DFT (LDA) run on monoclinic sulphur in C2/m finished: V/N = 16.4 Å3/atom [observed: S (Fddd): volume 25.76 Å³/atom (298 K, diffraction)]
DFT-PBEsol run on cubic NaSn₂ in Fd3̄m finished: ΔE_f = 0.02 eV/atom [observed: NaSn2 (phase not stated): formation enthalpy -20 kcal/mol (298 K)]
DFT-PBEsol run on monoclinic PbWO₅ in Pm finished: theoretical band gap = 0.33 eV
rev-vdW-DF2 run on trigonal Ge₂Ga₂Te₅ in P3̄m1, -2.4% biaxial strain in the (0001) plane finished: V/N = 26.5 Å3/atom
PBE+D4 run on orthorhombic AgCaAlAs₂ in Pmmm finished: ΔE_f = -0.05 eV/atom
DFT-PBEsol run on hcp hafnium finished: density = 13.70 g/cm3, average nearest-neighbor distance ⟨d_NN⟩ = 3.095 Å, lattice parameter a = 3.162 Å, c = 4.998 Å, mean distance d_avg of the 12 nearest atoms from the Hf site = 3.128 Å [observed: density 13.1 g/cm³ (α, 300 K), a = 3.197, c = 5.057 Å (alpha, close-packed hexagonal)]
DFT-r2SCAN run on Ge3Sn in C2/m finished: theoretical band gap = 0.00 eV
DFT-r2SCAN run on YAlZrO5 in Amm2, at 6 GPa finished: V/N = 13.0 Å3/atom
DFT-PBEsol run on monoclinic Co₂NiSi₆ in C2/c finished: V/N = 12.6 Å3/atom
PET-OMat-S (machine-learned potential) run on tetragonal TlGa₂P₃ in I4̄m2 finished: isotropic shear modulus μ (Hill approximation) = 35.99 GPa, modulus of elasticity (Hill average) = 90.42 GPa, elastic stiffness coefficient c11 = 115.8 GPa, elastic stiffness coefficient c12 = 22.31 GPa, elastic stiffness coefficient c13 = 46.17 GPa, elastic stiffness coefficient c33 = 95.38 GPa
GFN1-xTB (tight binding) run on SnSi3CGe3 in R3m finished: isotropic shear modulus μ (Hill approximation) = 26.73 GPa, modulus of elasticity (Hill average) = 73.02 GPa, elastic stiffness coefficient c11 = 132.0 GPa, elastic stiffness coefficient c12 = 61.86 GPa, elastic stiffness coefficient c13 = 73.24 GPa, elastic stiffness coefficient c33 = 138.0 GPa
GLLB-SC run on defect chalcopyrite zinc gallium selenide in I4̄, +3% biaxial strain in the (001) plane, other dimensions held finished: average electron effective mass = 0.16 m_e
HSE06@PBE run on θ-aluminium oxide, +1.6% biaxial strain in the (001) plane, other dimensions held finished: theoretical band gap = 6.18 eV [observed: unstrained Al2O3 (θ, C2/m): band gap 7.4 eV]
r²SCAN+D3(BJ) run on tetragonal ordered Mg₀.₅Zn₀.₅O in P4̄m2, at 15 GPa finished: theoretical direct gap E_g,dir = 2.930 eV [observed: Mg0.5Zn0.5O (alloy, P63mc): band gap 4.5 eV (film)]
r²SCAN0 run on ceria (cerium(IV) oxide) in Fm3̄m finished: theoretical direct gap E_g,dir = 4.769 eV [observed: smallest direct gap 3.27 eV (cubic fluorite, powder, UV-vis absorption)]
DFT-PBE run on BaSrRu2O6 in Amm2 finished: lattice parameter a = 7.540 Å, b lattice parameter = 3.282 Å, c = 10.50 Å, density = 6.684 g/cm3, average nearest-neighbor distance ⟨d_NN⟩ = 2.133 Å, smallest first-neighbour distance of oxygen = 1.955 Å
DFT (LDA) run on half-Heusler TiPtGe, -0.5% biaxial strain in the (111) plane finished: theoretical direct gap E_g,dir = 1.763 eV
DFT (LDA) run on rhombohedral In₂Al₅As₅Sb₂ in R3m finished: ΔE_f = -0.30 eV/atom
DFT-PBE run on monoclinic ZrSi₂O₆ in C2, -2% uniaxial strain along [100] finished: harmonic average of the effective mass of holes over crystal directions = 3.597 m_e, energy difference ΔE with respect to the unstrained lattice = 1.514 meV atom⁻¹, axial stress under uniaxial loading (tensile positive) = -1.258 GPa
rVV10 run on CoCl2 in P-3m1, on the lattice of CoBr2 (remark: doubtful) finished: average electron effective mass = 5.95 m_e
SevenNet-0 (machine-learned potential) run on tetragonal LuYSc₂O₆ in P4/mmm finished: V/N = 12.9 Å3/atom
DFT-PBE run on Mn5Si3-type Zr₅Si₃ in P6₃/mcm finished: electronic DOS in a window of about ±0.4 eV centered on the Fermi energy = 0.509 states/eV per atom
DFT-PBEsol run on rhombohedral CaZnO₂ in R3̄m finished: average electron effective mass = 0.31 m_e
DFT-PBE run on cubic Ti₂MoAl in Fm3̄m finished: lowest zone-centre optic mode frequency (negative when imaginary) = 162.8 cm^-1
DFT (LDA) run on trigonal Cu₂CdSnO₄ in P3̄m1, +1.5% biaxial strain in the (0001) plane, other dimensions held (remark: doubtful: the average over energy may be far from the value at the Fermi level itself, and can even change the other way) finished: electronic DOS in a window of about ±0.2 eV centered on the Fermi energy = 0.492 states/eV per atom
DFT (LDA) run on hexagonal Cu₂VN₂Br in P6̄m2 finished: V/N = 11.4 Å3/atom
DFT-PBEsol run on monoclinic Pt₃PdGeSi₃ in Pm, +2% uniaxial strain along [010], other dimensions held finished: electronic DOS in a window of about ±0.2 eV centered on the Fermi energy = 0.245 states/eV per atom, energy difference ΔE with respect to the unstrained lattice = 4.265 meV atom⁻¹, axial stress under uniaxial loading (tensile positive) = 4.596 GPa
PBE+D3(BJ) run on hexagonal SrAgAs in P6₃/mmc finished: V/N = 24.2 Å3/atom [observed: volume 24.55 Å³/atom (diffraction)]
DFT-PBE run on cubic AgCu₂Sn in F4̄3m finished: electronic DOS in a window of about ±0.2 eV centered on the Fermi energy = 0.233 states/eV per atom, Fermi-surface average of v_F = 11.35 10⁵ m/s
HSEsol run on VReS2Te2 in P-6m2 finished: largest local magnetic moment (spin contribution) = 1.190 μ_B
rev-vdW-DF2 run on Sn3Si3C4Ge2 in P3m1, +0.5% uniaxial strain along [1-100] finished: electronic DOS in a window of about ±0.4 eV centered on the Fermi energy = 0.149 states/eV per atom, energy difference ΔE with respect to the unstrained lattice = 0.118 meV atom⁻¹, axial stress under uniaxial loading (tensile positive) = 0.668 GPa
DFT (LDA) run on rock-salt GeSe in Fm-3m finished: V/N = 21.0 Å3/atom [observed: GeSe (Pnma): volume 22.91 Å³/atom (diffraction)]